Calculated properties

At the DFT-HSE06 level, Ga1 N6 Sc3 Y2 in Pm shows a calculated minimum vertical band gap of 1.316 eV. According to DFT-r2SCAN, Ag1 In1 Te2 in P21 has a mean atomic volume of 34.2 Å^3/atom. When Ag1 In1 Te2 (I-42d) is measured, the volume is 33.02 Å³/atom (diffraction). According to LAK, C3 Ti2 V2 in R3m (ε_biax = -1% in the (0001) plane) has a N(E) within ~0.2 eV of EF of 0.390 states/eV per atom. According to evGW0@PBEsol, Pb3 S1 Te2 in P3m1 has a calculated bandgap energy of 1.13 eV. According to vdW-DF-cx, Hf1 Se2 Te2 Ti1 in Cm has a N(E) within ~0.2 eV of EF of 0.276 states/eV per atom. According to r²SCAN+D3(BJ), W2SSe2Te in P3m1 (-0.8% biaxial strain in the (0001) plane) has a mean atomic volume of 20.7 Å^3/atom. According to DFT-r2SCAN, PtS in P42/mmc (-1.5% biaxial strain in the (001) plane) has an effective mass of electrons of 1.08 m_e. According to DFT (LDA), Mg4SiGe3P2As6 in P1 (+1.5% uniaxial strain along [001]) has a calculated bandgap energy of 0.97 eV. At the MACE-MPA-0+D3(BJ) (machine-learned potential) level, Ba2Ca2Hg2AsPBi2 in Cm shows a mean atomic volume of 30.2 Å^3/atom. At the HSEsol level, C5H12N2S in P21/c (pressure: 1 GPa) shows a calculated minimum vertical band gap of 5.124 eV and a hole eff. mass (directional harmonic avg.) of 3.086 m_e. According to DFT-r2SCAN, As3 Cs1 Cu2 Mg2 in Pmmm (pressure: 1 GPa) has a longest Mg bond length in the first coordination shell of 2.924 Å and a ΔV/V of -2.549 %. At the DFT (LDA) level, FeCd2Al3Ga3 in P-62m (remark: doubtful: it includes the strain energy of another functional's geometry) shows a formation energy from the elements of -0.02 eV per atom. According to PBEsol+DMFT, Ba1 Pd2 Sb2 in I4/mmm has a largest lasting magnetic moment of any d shell in the paramagnetic regime of 0.019 Bohr magnetons, a largest instantaneous d-electron local moment of 0.652 Bohr magnetons and a quasiparticle mass enhancement 1/Z of 1.014. At the BEEF-vdW level, CaZn in Cmcm (remark: doubtful) shows a mean Fermi velocity ⟨vF⟩ of 4.444 10⁵ m/s. At the N12 level, Fe2 O6 Sr1 in P63/mcm (remark: not the ground state) shows an elastic constant C44 of 36.60 GPa, a largest single-site spin moment (m_max) of 2.028 Bohr magnetons, a ν (Hill average) of 0.324, a vL (polycrystal) of 6.174 km/s, a S-wave velocity of the polycrystalline material of 3.152 km/s and a Debye temperature from elastic constants of 456.5 K. At the DFT-r2SCAN level, K2 S1 Se3 Ta2 in P3m1 shows a frequency of the lowest Γ-point optical mode (negative values denote imaginary frequencies) of 36.23 1/cm. According to DFT-PBEsol, Fe3Cu4 in R3 has a mean atomic volume of 11.2 Å^3/atom. According to DFT-PBEsol, Hf1 Mg1 O3 in P4mm (remark: doubtful) has a hole eff. mass (directional harmonic avg.) of 1.702 m_e. At the DFT-PBEsol level, Cu2 In1 Sn1 in Amm2 (remark: without LO-TO splitting) shows a highest optical phonon frequency at Γ of 203 1/cm. At the DFT-PBEsol level, Zr4NiGa in P4/mcc shows a formation energy from the elements of -0.40 eV per atom. According to DFT-PBEsol, Ta3Nb4Ru6 in R-3m has a formation energy from the elements of -0.21 eV per atom. At the DFT-HSE06 level, Ba1 Cu1 F6 in R-3m shows a magnetization M of 0.12 μB/atom. According to HSE06+D3(BJ), C1 S2 Ta1 V1 in P3m1 has an elastic constant C33 of 122.0 GPa, an elastic constant C44 of 36.47 GPa and a ν (Hill average) of 0.214. At the PET-OMat-S (machine-learned potential) level, Cu4 In1 Li1 in F-43m shows a bulk modulus B of 86 GPa.